Calculated properties

formula & space group & system & observed & method & remark & result \\
\hline
cubic boron monoarsenide & - & Li replacing B, 1 in 27 & - & r²SCAN & - & lattice constant a 4.806 Å; mean distance from the doped site to its 4 nearest neighbours 2.222 Å; change in volume per atom 1.383 % \\
RbNa2Ag3P2 & C2/m & - & - & r²SCAN & doubtful: the k-mesh, or the interpolation on it, may be too coarse & lattice constant a 9.886 Å; lattice constant b 5.738 Å \\
Cr23C6-type Co$_{23}$B$_{6}$ & - & - & a = 10.462 Å (single crystal, single-crystal X-ray diffraction) & r²SCAN & - & lattice constant a 10.36 Å \\
CaV$_{2}$Ga$_{4}$ & I4/mmm, #139 & - & - & r²SCAN & - & lattice constant a 6.649 Å; lattice constant c 5.140 Å \\
Sr$_{3}$Al$_{2}$As$_{4}$ & C2/c, #15 & Ti replacing Al, 1 in 8 & - & HSE06 & - & lattice constant a 13.55 Å; lattice constant b 10.50 Å; lattice constant c 6.873 Å; mean distance from the doped site to its 4 nearest neighbours 2.532 Å; change in volume per atom 0.562 % \\
Zr2TiGeO8 & P1 & - & - & HSE06 & - & lattice constant a 5.429 Å; lattice constant b 5.442 Å; lattice constant c 5.722 Å \\
M-yttrium orthotantalate & - & Re replacing Ta, 1 in 4 & - & HSE06 & - & lattice constant a 6.931 Å; lattice constant b 10.95 Å; lattice constant c 5.034 Å; mean distance from the doped site to its 4 nearest neighbours 1.885 Å; change in volume per atom -0.447 % \\
LuO$_{2}$ & C2/m, #12 & As replacing O (next to 1 O), 1 in 16 & - & HSE06 & - & lattice constant a 6.867 Å; lattice constant b 3.605 Å; lattice constant c 6.309 Å; mean distance from the doped site to its nearest neighbour 1.753 Å; change in volume per atom 6.075 % \\